{"compound": "Y₂Zn₂Te", "space_group": "P-6m2", "method": "DFT (r2SCAN)", "remark": "metallic, and in good metals electrons carry most of the heat", "electronic thermal conductivity by Wiedemann Franz at 300 K [W/(m K)]": 11, "bulk over shear modulus": 1.83, "longitudinal sound speed [km/s]": 4.45, "transverse sound speed [km/s]": 2.50, "mean sound speed [km/s]": 2.79, "Debye temperature [K]": 286, "minimum lattice thermal conductivity [W/(m K)]": 0.63}
{"compound": "Ti3SnN2", "space_group": "P63/mmc", "method": "DFT (r2SCAN)", "remark": "metallic, and in good metals electrons carry most of the heat", "electronic thermal conductivity by Wiedemann Franz at 300 K [W/(m K)]": 12, "bulk over shear modulus": 1.79, "longitudinal sound speed [km/s]": 7.06, "transverse sound speed [km/s]": 3.99, "mean sound speed [km/s]": 4.44, "Debye temperature [K]": 568, "minimum lattice thermal conductivity [W/(m K)]": 1.5}
{"compound": "RhPtSb₂", "space_group": "P-3m1", "method": "DFT (r2SCAN)", "remark": "metallic, and in good metals electrons carry most of the heat", "electronic thermal conductivity by Wiedemann Franz at 300 K [W/(m K)]": 35, "bulk over shear modulus": 3.17, "longitudinal sound speed [km/s]": 4.32, "transverse sound speed [km/s]": 2.04, "mean sound speed [km/s]": 2.29, "Debye temperature [K]": 252, "minimum lattice thermal conductivity [W/(m K)]": 0.64}
{"compound": "TiTaNb", "space_group": "P3m1", "method": "DFT (r2SCAN)", "remark": "metallic, and in good metals electrons carry most of the heat", "electronic thermal conductivity by Wiedemann Franz at 300 K (PBEsol) [W/(m K)]": 15, "bulk over shear modulus": 3.05, "longitudinal sound speed [km/s]": 4.68, "transverse sound speed [km/s]": 2.24, "mean sound speed [km/s]": 2.51, "Debye temperature [K]": 287, "minimum lattice thermal conductivity [W/(m K)]": 0.75, "measured": "TiTaNb (alloy, Im-3m): Debye temperature = 222 K (calorimetric, T³ term of normal-state heat capacity)"}
{"compound": "Sc₃ZnO", "space_group": "Cmcm", "method": "DFT (r2SCAN)", "remark": "metallic, and in good metals electrons carry most of the heat", "electronic thermal conductivity by Wiedemann Franz at 300 K [W/(m K)]": 14, "bulk over shear modulus": 1.53, "longitudinal sound speed [km/s]": 6.63, "transverse sound speed [km/s]": 3.92, "mean sound speed [km/s]": 4.34, "Debye temperature [K]": 507, "minimum lattice thermal conductivity [W/(m K)]": 1.2}
{"compound": "Sc₂InN", "space_group": "R-3m", "method": "DFT (r2SCAN)", "remark": "metallic, and in good metals electrons carry most of the heat", "electronic thermal conductivity by Wiedemann Franz at 300 K [W/(m K)]": 37, "bulk over shear modulus": 1.48, "longitudinal sound speed [km/s]": 6.22, "transverse sound speed [km/s]": 3.70, "mean sound speed [km/s]": 4.10, "Debye temperature [K]": 474, "minimum lattice thermal conductivity [W/(m K)]": 1.1}
{"compound": "TaNb2C2", "space_group": "R-3m", "method": "DFT (r2SCAN)", "remark": "metallic, and in good metals electrons carry most of the heat", "electronic thermal conductivity by Wiedemann Franz at 300 K [W/(m K)]": 45, "bulk over shear modulus": 1.79, "longitudinal sound speed [km/s]": 6.77, "transverse sound speed [km/s]": 3.83, "mean sound speed [km/s]": 4.26, "Debye temperature [K]": 541, "minimum lattice thermal conductivity [W/(m K)]": 1.5}
{"compound": "Nb₄NiSi", "space_group": "P4/mcc", "method": "DFT (r2SCAN)", "remark": "metallic, and in good metals electrons carry most of the heat", "electronic thermal conductivity by Wiedemann Franz at 300 K [W/(m K)]": 7.9, "bulk over shear modulus": 1.81, "longitudinal sound speed [km/s]": 6.60, "transverse sound speed [km/s]": 3.72, "mean sound speed [km/s]": 4.14, "Debye temperature [K]": 490, "minimum lattice thermal conductivity [W/(m K)]": 1.2, "measured": "Debye temperature = 415 K (calorimetric, heat capacity)"}
{"compound": "Ba₃Pd₄As₄", "space_group": "C2/m", "method": "DFT (r2SCAN)", "remark": "metallic, and in good metals electrons carry most of the heat", "electronic thermal conductivity by Wiedemann Franz at 300 K (PBEsol) [W/(m K)]": 6.3, "bulk over shear modulus": 2.51, "longitudinal sound speed [km/s]": 3.89, "transverse sound speed [km/s]": 1.98, "mean sound speed [km/s]": 2.22, "Debye temperature [K]": 231, "minimum lattice thermal conductivity [W/(m K)]": 0.53}
{"compound": "Y₂RuGa₄Ge₂", "space_group": "I4/mmm", "method": "DFT (r2SCAN)", "remark": "metallic, and in good metals electrons carry most of the heat", "electronic thermal conductivity by Wiedemann Franz at 300 K [W/(m K)]": 17, "bulk over shear modulus": 1.85, "longitudinal sound speed [km/s]": 4.81, "transverse sound speed [km/s]": 2.69, "mean sound speed [km/s]": 3.00, "Debye temperature [K]": 332, "minimum lattice thermal conductivity [W/(m K)]": 0.79}
{"compound": "Ho₂RhSi₃", "space_group": "P6₃/mmc", "method": "DFT (r2SCAN)", "remark": "metallic, and in good metals electrons carry most of the heat", "electronic thermal conductivity by Wiedemann Franz at 300 K [W/(m K)]": 22, "bulk over shear modulus": 1.48, "longitudinal sound speed [km/s]": 5.37, "transverse sound speed [km/s]": 3.20, "mean sound speed [km/s]": 3.54, "Debye temperature [K]": 397, "minimum lattice thermal conductivity [W/(m K)]": 0.93}
{"compound": "BaIn₅", "space_group": "P6/mmm", "method": "DFT (r2SCAN)", "remark": "metallic, and in good metals electrons carry most of the heat", "electronic thermal conductivity by Wiedemann Franz at 300 K [W/(m K)]": 17, "bulk over shear modulus": 2.46, "longitudinal sound speed [km/s]": 2.82, "transverse sound speed [km/s]": 1.45, "mean sound speed [km/s]": 1.62, "Debye temperature [K]": 156, "minimum lattice thermal conductivity [W/(m K)]": 0.33}
{"compound": "GdZnSn₂", "space_group": "P4/nmm", "method": "DFT (r2SCAN)", "remark": "metallic, and in good metals electrons carry most of the heat", "electronic thermal conductivity by Wiedemann Franz at 300 K (PBEsol) [W/(m K)]": 23, "bulk over shear modulus": 1.71, "longitudinal sound speed [km/s]": 3.78, "transverse sound speed [km/s]": 2.17, "mean sound speed [km/s]": 2.41, "Debye temperature [K]": 250, "minimum lattice thermal conductivity [W/(m K)]": 0.55}
{"compound": "rock-salt NbC", "space_group": "Fm-3m", "method": "DFT (r2SCAN)", "remark": "metallic, and in good metals electrons carry most of the heat", "electronic thermal conductivity by Wiedemann Franz at 300 K [W/(m K)]": 31, "bulk over shear modulus": 1.46, "longitudinal sound speed [km/s]": 8.80, "transverse sound speed [km/s]": 5.27, "mean sound speed [km/s]": 5.83, "Debye temperature [K]": 774, "minimum lattice thermal conductivity [W/(m K)]": 2.1, "measured": "Debye temperature = 742 K (from elastic constants, per gram-atom basis, average or preferred value)"}
{"compound": "4H-gold", "method": "DFT (r2SCAN)", "remark": "metallic, and in good metals electrons carry most of the heat", "electronic thermal conductivity by Wiedemann Franz at 300 K [W/(m K)]": 230, "bulk over shear modulus": 7.45, "longitudinal sound speed [km/s]": 3.12, "transverse sound speed [km/s]": 1.05, "mean sound speed [km/s]": 1.20, "Debye temperature [K]": 137, "minimum lattice thermal conductivity [W/(m K)]": 0.43, "measured": "Au (Fm-3m): longitudinal speed of sound = 3.24 km/s (polycrystal, 295 K), mean speed of sound = 1.362 km/s (Debye average of CRC Handbook measured speeds), Debye temperature = 175 K (Bloch-Grüneisen fit to resistivity); Au (phase not stated): transverse speed of sound = 1.2 km/s (from measured elastic properties)"}
{"compound": "Y3Rh3Ga8", "space_group": "Immm", "method": "DFT (r2SCAN)", "remark": "metallic, and in good metals electrons carry most of the heat", "electronic thermal conductivity by Wiedemann Franz at 300 K [W/(m K)]": 12, "bulk over shear modulus": 1.87, "longitudinal sound speed [km/s]": 4.88, "transverse sound speed [km/s]": 2.73, "mean sound speed [km/s]": 3.04, "Debye temperature [K]": 346, "minimum lattice thermal conductivity [W/(m K)]": 0.84}